DFT results

Q: What does PET-OMat-S+D3(BJ) (machine-learned potential) give for ScBr2Cl (C2/m, no. 12)?
A: The cell volume per atom is 29.1 Å³ per atom.

Q: What does HSE06 give for HfZn6O8 (Fm-3m, no. 225)?
A: The electron effective mass is 0.25 m_0.

Task: estimate the r²SCAN result for SnPt2Sc (I4/mmm, no. 139).
Answer: theoretical density 12.98 g/cm^3, mean distance to the closest neighbouring atom 2.845 Å, a 4.585 Å, lattice parameter c 6.741 Å and ⟨d⟩ from the Pt site to its 12 NNs 2.977 Å

As measured, unstrained AgGaO2 (α, delafossite, R-3m) has a band gap of 2.38 eV.
Q: What does vdW-DF-C09 give for 3R-silver gallium oxide (-3% (0001) biaxial strain)?
A: The calculated bandgap energy is 0.60 eV.

Q: What does r2SCAN+D3(BJ) give for Be5HgS3Se3 (P3m1, no. 156)?
A: The enthalpy of formation is -0.86 eV per atom.

Q: What does rev-vdW-DF2 give for Ge2PtS2Te (P3m1, no. 156)?
A: The enthalpy of formation is -0.18 eV per atom.

Task: estimate the HSE06 result for SnPdBaSi2 (I4mm, no. 107).
Answer: mean density of states in a window of roughly ±0.2 eV centred on EF 0.309 states/eV per atom, GH 40.84 GPa, isotropic Young's modulus in the Voigt–Reuss–Hill (VRH) scheme 103.7 GPa, elastic stiffness c11 126.6 GPa, elastic stiffness c12 51.33 GPa and elastic stiffness c13 50.46 GPa

Task: estimate the r²SCAN result for La2Ru2GeSi (P4mm) (at 6 GPa) (remark: without LO-TO splitting).
Answer: highest Γ-point phonon frequency 359 cm-1

Task: estimate the HSE06 result for calcium carbide-II (C2/c, no. 15).
Answer: calculated bandgap energy 3.27 eV

Task: estimate the TPSS result for Ca2La4Pb2ON (I4/mmm).
Answer: calculated bandgap energy 0.00 eV

Q: What does r2SCAN+D3(BJ) give for SbPS (P1, no. 1)?
A: The cell volume per atom is 26.2 Å³ per atom.

Experimentally, unstrained TlAgSe2 (P-31m) has a volume of 28.01 Å³/atom (diffraction).
Task: estimate the HISS result for TlAgSe2 (R-3m, no. 166) (+2.4% (11-20) biaxial strain) (remark: doubtful: the cells may differ in a second way, such as a distortion that only some of them made, so their differences needn't come from the stated change).
Answer: cell volume per atom 24.8 Å³ per atom

Q: What does PBEsol give for SrCaAlTaO6 (F-43m)?
A: The mean high-frequency relative permittivity is 4.404, the direction-averaged n(0) is 2.098 and the ne − no is 0.000.

Q: What does PBEsol give for BaSr3Mg2As4 (Cm) (+0.75% uniaxial strain along [001]) (remark: doubtful)?
A: The mean high-frequency relative permittivity is 9.124 and the direction-averaged n(0) is 3.021.

Task: estimate the r2SCAN+D3(BJ) result for ZnPtV6 (Pm-3, no. 200).
Answer: enthalpy of formation -0.27 eV per atom

Task: estimate the r²SCAN result for WSnO5 (Amm2, no. 38) (remark: without LO-TO splitting).
Answer: highest Γ-point phonon frequency 914 cm-1

Q: What does PET-OMat-S (machine-learned potential) give for Mo2CuRh (Pmm2) (remark: without LO-TO splitting)?
A: The highest Γ-point phonon frequency is 235 cm-1.

Q: What does LDA+U give for AlInCu2O4 (C2/m, no. 12)?
A: The electron effective mass is 0.45 m_0.

Task: estimate the rVV10 result for iodine trifluoride (IF3) (Cmc21, no. 36) (at 1 GPa).
Answer: longest F bond length in the first coordination shell 2.523 Å and volume change -5.210 %

Task: estimate the r²SCAN result for Ga3AgBa (I4mm, no. 107) (+2.4% (001) biaxial strain) (remark: without LO-TO splitting).
Answer: highest Γ-point phonon frequency 161 cm-1

Q: What does PBEsol give for BiMgKBr6 (P312, no. 149)?
A: The lowest zone-center optical phonon frequency (negative if imaginary) is 24.87 cm-1, the mean high-frequency relative permittivity is 3.604, the direction-averaged n(0) is 1.898 and the ne − no is -0.190.

Q: What does PBEsol give for SnAgAu2 (Pm, no. 6)?
A: The theoretical density is 13.46 g/cm^3, the mean distance to the closest neighbouring atom is 2.772 Å, the a is 3.229 Å, the unit cell dimension b is 4.441 Å, the lattice parameter c is 5.549 Å and the lattice parameter β (conventional cell) is 105.9 deg.

Task: estimate the BLYP result for ZnMgTe2 (Pmn21, no. 31).
Answer: calculated Eg^dir 1.317 eV

Task: estimate the MACE-MPA-0 (machine-learned potential) result for SnMg2GeAs4 (I-4, no. 82).
Answer: enthalpy of formation -0.29 eV per atom

Task: estimate the r2SCAN+D3(BJ) result for oxygen (O) (Cmcm, no. 63).
Answer: lowest zone-center optical phonon frequency (negative if imaginary) 90.05 cm-1

Q: What does LDA give for Ca2SnGeP4 (I-4)?
A: The electron effective mass is 1.26 m_0.

Task: estimate the PBEsol result for MgInAlSeS3 (P1).
Answer: mean high-frequency relative permittivity 5.340 and direction-averaged n(0) 2.311

Task: estimate the r²SCAN result for PdHf2Si2 (Immm, no. 71) (at 4.5 GPa).
Answer: longest Si bond length in the first coordination shell 2.405 Å and volume change -2.462 %

Task: estimate the BEEF-vdW result for Hf3ZrS8 (P-3m1).
Answer: enthalpy of formation -1.64 eV per atom

Task: estimate the HISS+SOC result for Cu2AgPSe4 (I-42m, no. 121).
Answer: calculated bandgap energy 1.68 eV

Q: What does r²SCAN give for RaMgPH (P3m1) (-0.5% biaxial strain in the (0001) plane)?
A: The cell volume per atom is 22.8 Å³ per atom.

Task: estimate the MACE-MPA-0 (machine-learned potential) result for BaCa4Te5 (C2/m).
Answer: enthalpy of formation -1.69 eV per atom